Simulation summary

| crystal | space group | case | theory | volume [Å³/atom] | measured |
|---|---|---|---|---|---|
| KLaSiS4 | P21/m | +2.4% biaxial strain in the (001) plane | vdW-DF-C09 | 25.2 | - |
| ordered Mg0.25Hg0.75O | No. 156 | - | r2SCAN | 15.9 | - |
| BiO4V | No. 125 | biaxial ε∥ = -1%, (001) plane | MACE-MPA-0 (machine-learned potential) | 12.9 | unstrained BiO4V (Pbcn): volume = 13.44 Å³/atom (diffraction) |
| HgSSeZn | No. 156 | - | LDA | 23.2 | - |